NbTaN2 [P-3m1] (on the lattice of HfTaN2) was studied in PBE, where its theoretical bandgap equals 0.00 eV.
Cu2InScO4 [P-3m1] was studied in MACE-MPA-0 (machine-learned potential), where its atomic volume equals 13.7 Å^3/atom.
Within r2SCAN, Pd [Fm-3m] is found to have a B0 of 186 GPa. When it is measured, the bulk modulus is 195 GPa (corrected for zero-point effects).
A two-dimensional crystal of LiAlCl4 (cell parameters taken from LiGaCl4) was studied in HSE06, where its valence band maximum below the vacuum level equals 8.75 eV.
WTiO4 [Cmmm, No. 65] (under biaxial strain of -1.5% in the (001) plane) was studied in PBE, where its density of states N(E) averaged over approximately EF ± 0.2 eV equals 0.645 states/eV per atom, its E_strain equals 6.479 meV per atom and its mean biaxial stress (tension positive) equals -6.051 GPa.
GeSi3O8 [C2/m, No. 12] (under biaxial strain of -0.5% in the (001) plane) was studied in PBEsol, where its theoretical bandgap equals 3.97 eV.
Te4Se5 [P1, No. 1] (ordered P1 structure with 89% unlike-atom pairs) was studied in PET-OMAD-S (machine-learned potential), where its formation energy equals -0.01 eV per atom.
Within revPBE, Zr3NbTi4Si8 [Pmm2, No. 25] (remark: doubtful: it includes the strain energy of another functional's geometry) is found to have a formation energy of -0.48 eV per atom.
Within PBE, ZnWO4 [P2/c] (+2% uniaxial strain along [010]) is found to have an atomic volume of 11.5 Å^3/atom. In experiments on unstrained ZnWO4 (P2/c), the volume is 11.07 Å³/atom (293 K, diffraction).
A two-dimensional crystal of Mg2ClBr3 was studied in PBE, where its theoretical bandgap equals 4.84 eV.
CaZrMn2Co2 [Imm2, No. 44] (under biaxial strain of +2% in the (001) plane) was studied in r2SCAN (remark: doubtful: it relaxed to a cell whose proportions differ from the given one's by over 8%), where its density of states N(E) averaged over approximately EF ± 0.2 eV equals 0.624 states/eV per atom, its DOS spin polarization near EF equals -47.67 %, its maximum site-projected spin moment equals 3.495 Bohr magnetons, its E_strain equals 5.212 meV per atom and its mean biaxial stress (tension positive) equals 2.349 GPa.
Within WC, TiNbO4 [I-4m2] (-0.8% uniaxial strain along [110]) is found to have a density of states N(E) averaged over approximately EF ± 0.2 eV of 0.635 states/eV per atom, a DOS spin polarization near EF of 47.88 %, a maximum site-projected spin moment of 0.352 Bohr magnetons, an E_strain of 0.293 meV per atom and a uniaxial stress (+ tensile, − compressive) of -0.953 GPa.
HfTa2NbC4 [I4/mmm] (+1.5% biaxial strain in the (110) plane) was studied in PET-MAD-S 1.6 (machine-learned potential), where its E_strain equals 7.899 meV per atom and its mean biaxial stress (tension positive) equals 7.260 GPa.
rutile MgF2 was studied in PBE+U, where its static dielectric constant equals 5.4. In experiments on MgF2 (P42/mnm), the static permittivity is 5.5.
Within GW (G0W0 from PBE), NaAgTa2O6 [R3, No. 146] is found to have a theoretical bandgap of 3.48 eV.
Within PBEsol, RuPd2NiSi4 [Pm, No. 6] (-1.2% [100] uniaxial strain) is found to have a lattice parameter a of 5.531 Å, a lattice constant b of 3.151 Å, a unit cell dimension c of 6.184 Å, a ρ_calc of 7.472 g/cc, a mean nearest-neighbour distance of 2.368 Å and a shortest Ni–X distance (X in the first shell) of 2.324 Å.